According to G0W0 with spin-orbit coupling, zinc carbodiimide (space group I-42d) has a calculated VBM–CBM gap of 5.63 eV. Experimentally, it has a band gap of 4.32 eV (indirect gap).